First-principles data

optB86b-vdW gives NiAs-type TiTe [P63/mmc] (at 1.5 GPa) an atomic volume of 20.6 A^3/atom. Measurements on TiTe (P63/mmc) at ambient pressure find a volume of 20.34 Å³/atom (diffraction).

DFT (r2SCAN) predicts that Mo4Co3Ir [Pmm2] has a ΔHf of 0.06 eV atom⁻¹.